GeRu2O6 in #60 was studied in r2SCAN, where its maximum on-site magnetic moment equals 1.01 μB, its magnetization equals 0.00 T and its energy of the lowest non-ferromagnetic order relative to the ferromagnetic state equals -80 meV per magnetic atom.
Within r2SCAN+U+rVV10, Mn3Si6O16 in P1 is found to have a maximum on-site magnetic moment of 4.18 μB, a magnetization of 0.00 T and an energy of the lowest non-ferromagnetic order relative to the ferromagnetic state of -41 meV per magnetic atom.
Within PBEsol, Sc2MgFeRh2 in #164 is found to have a maximum on-site magnetic moment of 1.38 μB, a magnetization of 0.14 T, a Fermi-level spin polarization magnitude of 73 % and an energy of the lowest non-ferromagnetic order relative to the ferromagnetic state of 11 meV per magnetic atom.
Within r2SCAN, Ti15FeC15N in R-3m is found to have a maximum on-site magnetic moment of 2.31 μB, a magnetization of 0.00 T, a Fermi-level spin polarization magnitude of 0.00 % and an energy of the lowest non-ferromagnetic order relative to the ferromagnetic state of -15 meV per magnetic atom.
Within r2SCAN, YFe2B2 in #139 (remark: the magnetic order is undecided) is found to have a maximum on-site magnetic moment of 1.69 μB, a magnetization of 0.57 T, a Fermi-level spin polarization magnitude of 8 % and an energy of the lowest non-ferromagnetic order relative to the ferromagnetic state of 0.0 meV per magnetic atom.
Au2TaF3 in #6 was studied in r2SCAN, where its maximum on-site magnetic moment equals 0.12 μB, its magnetization equals 0.00 T, its Fermi-level spin polarization magnitude equals 1 % and its energy of the lowest non-ferromagnetic order relative to the ferromagnetic state equals 7 meV per magnetic atom.
Fe2O(AsO4) in #13 was studied in r2SCAN+U, where its maximum on-site magnetic moment equals 3.96 μB, its magnetization equals 0.00 T and its energy of the lowest non-ferromagnetic order relative to the ferromagnetic state equals -53 meV per magnetic atom.
Within r2SCAN+rVV10, MnScAlSe4 in #156 is found to have a maximum on-site magnetic moment of 4.12 μB, a magnetization of 0.00 T, a Fermi-level spin polarization magnitude of 0.00 % and an energy of the lowest non-ferromagnetic order relative to the ferromagnetic state of -103 meV per magnetic atom.
AgCo2InTe6 in #1 was studied in r2SCAN+rVV10 (remark: the magnetic order is undecided), where its maximum on-site magnetic moment equals 1.40 μB, its magnetization equals 0.09 T, its Fermi-level spin polarization magnitude equals 99 % and its energy of the lowest non-ferromagnetic order relative to the ferromagnetic state equals 0.0 meV per magnetic atom.
Cu5NiAl6Se10S2 in #25 was studied in r2SCAN (remark: the magnetic order is undecided), where its maximum on-site magnetic moment equals 0.91 μB, its magnetization equals 0.02 T, its Fermi-level spin polarization magnitude equals 100 % and its energy of the lowest non-ferromagnetic order relative to the ferromagnetic state equals 0.0 meV per magnetic atom.
Within r2SCAN, Ti5Nb2Mn9Zn2 in #1 (remark: the magnetic order is undecided) is found to have a maximum on-site magnetic moment of 3.20 μB, a magnetization of 0.00 T and a Fermi-level spin polarization magnitude of 0.00 %.
Within r2SCAN+rVV10, CrP2N4 in P2/c is found to have a maximum on-site magnetic moment of 3.09 μB, a magnetization of 0.15 T and an energy of the lowest non-ferromagnetic order relative to the ferromagnetic state of -15.7 meV per magnetic atom.
Within r2SCAN, Ti2RuSi in #157 is found to have a maximum on-site magnetic moment of 0.28 μB and a Fermi-level spin polarization magnitude of 3 %.
Co2Sc2Se5 in Cm was studied in r2SCAN+rVV10, where its maximum on-site magnetic moment equals 2.28 μB.
MoSi2-type FeAl2 was studied in r2SCAN, where its maximum on-site magnetic moment equals 0.91 μB, its magnetization equals 0.00 T, its Fermi-level spin polarization magnitude equals 0.00 % and its energy of the lowest non-ferromagnetic order relative to the ferromagnetic state equals -17 meV per magnetic atom.
Within r2SCAN, Ca5VP4 in P3m1 is found to have a maximum on-site magnetic moment of 2.11 μB and a magnetization of 0.00 T.
In2IrO5 in #12 was studied in r2SCAN (remark: the magnetic order is undecided), where its maximum on-site magnetic moment equals 0.19 μB, its magnetization equals 0.01 T, its Fermi-level spin polarization magnitude equals 2 % and its energy of the lowest non-ferromagnetic order relative to the ferromagnetic state equals -1 meV per magnetic atom.
LiTiO2 in #8 was studied in r2SCAN, where its maximum on-site magnetic moment equals 0.59 μB, its magnetization equals 0.00 T and its energy of the lowest non-ferromagnetic order relative to the ferromagnetic state equals -17 meV per magnetic atom.
copper zirconate in #4 was studied in r2SCAN, where its maximum on-site magnetic moment equals 0.58 μB, its magnetization equals 0.00 T and its energy of the lowest non-ferromagnetic order relative to the ferromagnetic state equals -60 meV per magnetic atom.
Y3MnO6 in #123 was studied in r2SCAN+U (remark: the magnetic order is undecided), where its maximum on-site magnetic moment equals 3.48 μB, its magnetization equals 0.38 T, its Fermi-level spin polarization magnitude equals 11 % and its energy of the lowest non-ferromagnetic order relative to the ferromagnetic state equals 2 meV per magnetic atom.
Ca5Bi3 in P63/mcm was studied in r2SCAN+rVV10 (remark: the magnetic order is undecided), where its maximum on-site magnetic moment equals 0.07 μB, its magnetization equals 0.04 T and its Fermi-level spin polarization magnitude equals 20 %.
Within r2SCAN+U, ZnFe2V3O11 in P-1 is found to have a maximum on-site magnetic moment of 3.86 μB, a magnetization of 0.00 T and an energy of the lowest non-ferromagnetic order relative to the ferromagnetic state of -6 meV per magnetic atom.
ZrMo2O6 in P21/c was studied in r2SCAN, where its maximum on-site magnetic moment equals 0.40 μB and its magnetization equals 0.00 T.
Experiment gives FeS (P-62c) an ordered moment of 3.21 μB (for Fe). Within r2SCAN+rVV10, troilite (FeS) in P-62c is found to have a maximum on-site magnetic moment of 3.16 μB, a magnetization of 0.00 T and an energy of the lowest non-ferromagnetic order relative to the ferromagnetic state of -297 meV per magnetic atom.